Computed values

In the lab, AgAlO2 (Pna21) shows a band gap of 2.95 eV (powder). AgAlO2 (silver aluminum oxide) in I-42d was studied in M06-HF, where its calculated bandgap equals 10.06 eV.

A neutral Se-on-S antisite (site 1 of 3) in Pb2Sn2S3Se in P4mm (32-atom cell) was studied in HISS (remark: doubtful: the cells may differ in a second way, such as a distortion that only some of them made, so their differences needn't come from the stated change), where its calculated widest band gap in the vicinity of the Fermi level equals 0.344 eV.